First-principles data

| Crystal | Symmetry | Case | observed | Functional | Remark | Result |
|---|---|---|---|---|---|---|
| tetragonal NbMo | #129 | (1 0 0) face, 6.8 Å film | - | r2SCAN meta-GGA | - | average DOS within approximately ±0.2 eV of the Fermi level 1.033 states/eV per atom |
| CdGeP₂ chalcopyrite | - | - | band gap = 1.8 eV | HISS | - | calculated maximum bandgap in the neighbourhood of the Fermi energy 2.085 eV; calculated E_gap (HOMO-LUMO) 2.085 eV |
| orthorhombic Rh₅Ge₂Si | #55 | - | - | r2SCAN meta-GGA | - | lattice constant a 5.447 Å; b 10.33 Å; c-axis lattice parameter 3.925 Å; density ρ 10.35 g cm⁻³; mean nearest-neighbour (NN) spacing 2.408 Å; closest atom–atom distance 2.346 Å |
| rhombohedral BaCu₄As₂ | #166 | (10-10) face, 4.8 Å film | - | PET-OMAD-S (machine-learned potential) | - | E_surf 0.95 J/m2 |
| NbPt3 | P21/m | Bi substituting for Nb (site 2 of 2), 1 in 8 | - | GAM | - | average DOS within approximately ±0.4 eV of the Fermi level 0.571 states/eV per atom |
| orthorhombic SnSb₃ | #25 | Hᵢ⁰, 32-atom cell | - | DFT (PBEsol) | doubtful: it relaxed to a cell whose proportions differ from the given one's by over 8% | average DOS within approximately ±0.4 eV of the Fermi level 0.456 states/eV per atom |
| orthorhombic La₂CoIr₅Rh₄ | #71 | - | - | DFT (PBEsol) | - | average distance between Co and its 8 nearest neighbours 2.545 Å |
| Ba3ScAlO6 | Cmcm | - | - | SevenNet-0 (machine-learned potential) | - | transverse acoustic velocity vT in polycrystalline form 2.845 km s⁻¹; θD from the mean sound velocity 374.3 K |
| orthorhombic La₃Ti₄O₁₂ | #38 | V_La⁰ (site 3 of 3), 38-atom cell, from the pure elements | - | WC | doubtful: it includes the strain energy of another functional's geometry | defect formation energy 6.58 eV |
| triclinic Mo₂CoAl₉ | #1 | V_Al⁰ (site 2 of 5), 36-atom cell | - | DFT-LDA | - | average DOS within approximately ±0.4 eV of the Fermi level 0.535 states/eV per atom |
| MgCd2HgSe4 | I-42m | Ga substituting for Mg, 12.5% Ga | - | HSE06 hybrid DFT | - | calculated maximum bandgap in the neighbourhood of the Fermi energy 1.398 eV; calculated E_gap (HOMO-LUMO) 0.000 eV |
| orthorhombic LaPd₂Ge | #62 | Cu_Pd, 1 in 16 | - | r2SCAN meta-GGA | - | lattice constant a 7.777 Å; b 6.944 Å; c-axis lattice parameter 5.873 Å; average distance from the dopant site to its 4 nearest neighbors 2.585 Å; change in cell volume per atom -0.277 % |
| tetragonal Sc₄ZrAg | #123 | - | - | PET-OMat-S (machine-learned potential) | - | heat of formation -0.06 eV/atom |
| Ti2TaCo3 | P4/mmm | (101) surface, 11.0 Å film | - | r2SCAN meta-GGA | - | work function Φ 3.99 eV |
| orthorhombic YGe₂ | #70 | - | - | HSE06 hybrid DFT | - | average DOS within approximately ±0.4 eV of the Fermi level 0.306 states/eV per atom |
| tetragonal V₄CrMn₃ | #123 | (1 1 0) face, 6.0 Å film | - | DFT (PBEsol) | doubtful | average DOS within approximately ±0.2 eV of the Fermi level 1.138 states/eV per atom; spin polarization ratio near the Fermi energy -17.51 %; largest single-site spin moment (m_max) 1.329 Bohr magnetons |